Computed values

## Ni5CuAl4 (P4/mmm)
DFT-PBEsol results
average volume per atom: 12 A^3/atom

## In5N4Sb (R3m)
MACE-MPA-0 (machine-learned potential) results
average volume per atom: 20 A^3/atom

## RbKH2S2O6 (P1), -1.5% uniaxial strain along [001]
DFT (r2SCAN) results
average volume per atom: 14 A^3/atom

## TaPtCu2 (Pmmn)
SevenNet-l3i5 (machine-learned potential) results
average volume per atom: 14 A^3/atom

## Pb5SnSe6 (P-3m1), +1% uniaxial strain along [0001]
PET-OMAD-S (machine-learned potential) results
average volume per atom: 28 A^3/atom

## elemental ruthenium, -1.6% biaxial strain in the (0001) plane
DFT (LDA) results
average volume per atom: 13 A^3/atom
expt.: unstrained Ru (P63/mmc): volume 13.57 Å³/atom (diffraction)

## Ti6Co4Si3Ge3 (Amm2)
DFT (r2SCAN) results
average volume per atom: 14 A^3/atom

## In2GeS (Pmm2)
DFT-PBEsol results
average volume per atom: 27 A^3/atom

## LaLuAl2O6 (P-3m1)
hybrid DFT (HSE06) results
average volume per atom: 12 A^3/atom

## MgAl2Se2S2 (C2)
DFT (r2SCAN) results
average volume per atom: 23 A^3/atom

## BeTe (F-43m)
DFT (r2SCAN) results
average volume per atom: 23 A^3/atom

## TaAg3 (Fm-3m)
PET-OMAD-S (machine-learned potential) results
average volume per atom: 17 A^3/atom

## WSi (P213)
DFT-PBEsol results
average volume per atom: 14 A^3/atom

## CuAlSTe (I212121)
DFT-PBEsol results
average volume per atom: 22 A^3/atom

## YRhC (P42/mmc)
PET-OMat-S (machine-learned potential) results
average volume per atom: 17 A^3/atom

## LuNb2Al4 (I4/mmm), +3% biaxial strain in the (001) plane
DFT (r2SCAN) results
average volume per atom: 19 A^3/atom

## SrMgSn2Se4 (Imma), Imma order with 46% unlike pairs
DFT (r2SCAN) results
average volume per atom: 27 A^3/atom

## TiTa3C2 (C2/m)
DFT-PBEsol results
average volume per atom: 13 A^3/atom

## Y2CuAgSe4 (C2/m), C2/m order with 100% unlike pairs
hybrid DFT (HSE06) results
average volume per atom: 25 A^3/atom

## ScAsS4 (I-4)
DFT-PBEsol results
average volume per atom: 23 A^3/atom

## Cu3IrIn8 (Pm-3m)
PET-OMat-S (machine-learned potential) results
average volume per atom: 22 A^3/atom

## Cs2HfClBr5 (I4mm)
PET-MAD-S 1.6 (machine-learned potential) results
average volume per atom: 36 A^3/atom

## Pb5SSeTe3 (R3m)
MACE-MPA-0 (machine-learned potential) results
remark: doubtful: it relaxed to a cell whose proportions differ from the given one's by over 8%
average volume per atom: 43 A^3/atom

## Zr2WReS8 (Pmm2)
rev-vdW-DF2 results
average volume per atom: 20 A^3/atom

## Ni5GeSi (P4/mmm)
SevenNet-l3i5 (machine-learned potential) results
average volume per atom: 12 A^3/atom

## Hf3TiP4 (P3m1)
BEEF-vdW results
average volume per atom: 17 A^3/atom

## manganese monotelluride (F-43m)
DFT-PBEsol results
average volume per atom: 30 A^3/atom
expt.: MnTe (P63/mmc): volume 25.70 Å³/atom (300 K, diffraction)

## Ga3Al5P7As (R3m), -0.75% biaxial strain in the (0001) plane
hybrid DFT (HSE06) results
average volume per atom: 20 A^3/atom

## Cs4Ca2Cl4IBr3 (Amm2), +1% uniaxial strain along [010]
DFT (r2SCAN) results
average volume per atom: 39 A^3/atom

## GaB4As3P2 (R3m)
DFT-PBEsol results
average volume per atom: 14 A^3/atom

## Ca2RuRhO6 (C2/m)
mBEEF results
average volume per atom: 11 A^3/atom

## PrTiGe (P4/nmm), +2.4% biaxial strain in the (100) plane
SevenNet-l3i5 (machine-learned potential) results
average volume per atom: 23 A^3/atom
expt.: unstrained PrTiGe (P4/nmm): volume 22.24 Å³/atom (diffraction)